First-principles data

According to PET-MAD-S 1.6 (machine-learned potential), NaIn2GaI4 (P2/m) has a bulk modulus of 16 GPa.
According to rVV10, YCoSi2 (Cmcm) (on the lattice of LaCoSi2) has a density of states within about 0.2 eV of the Fermi level of 0.503 states/eV per atom, a spin polarisation near the Fermi level of 22.20 % and a largest spin moment on one atom of 0.539 μB.
According to GGA-PBEsol, M'-LuTaO4 (-1.2% isotropic strain within the (100) plane) (remark: without LO-TO splitting) has a highest zone-center phonon of 807 cm⁻¹.
According to SOGGA11, GaAlBAs3 (P3m1) (-1.5% isotropic strain within the (0001) plane) has an energy relative to the unstrained cell of 5.046 meV/atom and a mean in-plane stress, positive in tension of -2.721 GPa.
According to GGA-PBEsol, Rb2LiRhBr6 (P-3m1) (uniaxial strain ε = +2% along [11-20]) has a volume of 29.6 Å³ per atom.
According to LDA, B4 MgSe (+2.4% biaxial (10-10) strain at constant perpendicular cell length) has an energy relative to the unstrained cell of 9.982 meV/atom and a mean in-plane stress, positive in tension of 2.469 GPa.
At the r2SCAN+D3(BJ)-ATM level, bismuthinite (Bi2S3) (Pnma) (+1.5% biaxial strain in the (100) plane) shows an energy relative to the unstrained cell of 2.882 meV/atom and a mean in-plane stress, positive in tension of 1.216 GPa.
According to LDA, YMoSi (P4/nmm) has a calculated band gap of 0.00 eV.
According to r2SCAN+D3(BJ), ScBi2SbSe2Te4 (Pm) has a density of 6.598 g/cm³, a mean distance to the nearest neighbour of 2.856 Å, a lattice constant a of 7.408 Å, a lattice constant b of 4.182 Å, a lattice constant c of 10.49 Å and a β of the conventional cell of 104.1 °.
According to HSE, Ba2N2H (C2/c) (+2% isotropic strain within the (001) plane) has a density of states within about 0.2 eV of the Fermi level of 0.153 states/eV per atom.
According to r²SCAN, Zr6GaSi (Pm-3) (in the unit cell of Nb6GaSi) has a phonon-limited resistivity at 300 K of 63.0 μΩ cm.
According to HSE, RhAu2Zn4 (I4/mmm) (remark: doubtful: it includes the strain energy of another functional's geometry) has a formation energy of -0.36 eV per atom.
At the WC level, WRu5Al4 (P4/mmm) shows a density of states within about 0.2 eV of the Fermi level of 0.702 states/eV per atom.
At the WC level, ordered Mg0.5Cd0.5Se (P-4m2) (-2.4% isotropic strain within the (001) plane) shows a calculated band gap of 1.38 eV.
According to GGA-PBEsol, MgPtPd2 (P4/mmm) has a bulk modulus of 170 GPa.
At the GGA-PBEsol level, YVO4 (I4_1/amd) shows an elastic constant C44 of 45.89 GPa, a Poisson's ratio (Hill average) of 0.337, a longitudinal speed of sound in a polycrystal of 6.927 km/s, a transverse speed of sound in a polycrystal of 3.438 km/s and an elastic Debye temperature of 486.7 K. In experiments on YVO4 (I41/amd), the C44 is 48.3 GPa. In experiments on YVO4 (I41/amd), the Poisson's ratio is 0.33 (single crystal, Nd-doped).
According to rVV10, SeO2 (P4_2/mbc) (shear strain of +2.25% between the [110] and [001] directions) has an energy relative to the unstrained cell of 0.070 meV/atom and a shear stress of 0.076 GPa.
At the rigid-ion Morse (force field) level, rutile GeO2 (-2.25% isotropic strain within the (110) plane) shows an energy relative to the unstrained cell of 20.20 meV/atom and a mean in-plane stress, positive in tension of -15.95 GPa.
According to HSE, CuMnAs (P4/nmm) (-1% isotropic strain within the (001) plane) (remark: not the ground state; doubtful: it relaxed to a cell whose proportions differ from the given one's by over 8%) has a magnetic moment of 1.62 μB per atom.
At the HSE level, Ba2PbF6 (Immm) shows a calculated band gap of 6.34 eV.
At the SevenNet-0+D3(BJ) (machine-learned potential) level, MnTe (Cmc21) (+1.2% biaxial strain in the (100) plane) shows a volume of 31.2 Å³ per atom. Experiment gives unstrained MnTe (P63/mmc) a volume of 25.08 Å³/atom (diffraction).
At the r²SCAN level, YNbSe4 (I4_1/a) shows a density of 5.197 g/cm³, a mean distance to the nearest neighbour of 2.512 Å, a lattice constant a of 6.595 Å, a lattice constant c of 14.62 Å and a mean distance from the Se site to its first shell of neighbours of 2.422 Å.
According to GGA-PBEsol, LiIn2AsTe2 (I-4m2) has a formation energy of -0.44 eV per atom.
According to r²SCAN, KBiS2 (P-3m1) has an onset of strong absorption (10 per μm) of 2.594 eV, a reflectance at 589 nm of 28.48 %, a refractive index at 589 nm of 3.288, an extinction coefficient at 589 nm of 0.013, a refractive index at 193 nm of 0.554 and an extinction coefficient at 193 nm of 1.357.
According to r²SCAN, VZrCrRu (P4mm) (remark: doubtful) has a density of 8.076 g/cm³, a mean distance to the nearest neighbour of 2.656 Å, a lattice constant a of 3.095 Å, a lattice constant c of 6.338 Å and a mean distance from the V site to its 8 nearest neighbours of 2.617 Å.
According to rVV10, BiSbSe2Te (P2_1/m) (at 2 gigapascals) has a lowest optical phonon at the zone centre (negative if imaginary) of 38.56 cm⁻¹.
According to GGA-PBEsol, Y2Cu2In (Immm) has a bulk modulus of 82 GPa.
At the HSE level, TiMoGe2Si2 (Amm2) (uniaxial strain ε = -2% along [001]) shows a density of states within about 0.2 eV of the Fermi level of 0.326 states/eV per atom, an energy relative to the unstrained cell of 6.516 meV/atom and a uniaxial stress, positive in tension of -7.325 GPa.
According to GGA-PBEsol, Ga2AlBAs4 (P3m1) has a shear modulus (Hill average) of 45.69 GPa, a Young's modulus (Hill average) of 114.8 GPa, an elastic constant C11 of 137.3 GPa, an elastic constant C12 of 48.78 GPa, an elastic constant C13 of 36.30 GPa and an elastic constant C33 of 192.0 GPa.
According to HSE, DyCuP2 (I-4m2) has a magnetic moment of 1.25 μB per atom.
According to GGA-PBEsol, Ti4AuAg (Cmmm) has a lowest optical phonon at the zone centre (negative if imaginary) of 62.14 cm⁻¹.
At the MACE-MPA-0+D3(BJ) (machine-learned potential) level, Ca2SrBr6 (P-62m) shows a formation energy of -2.34 eV per atom.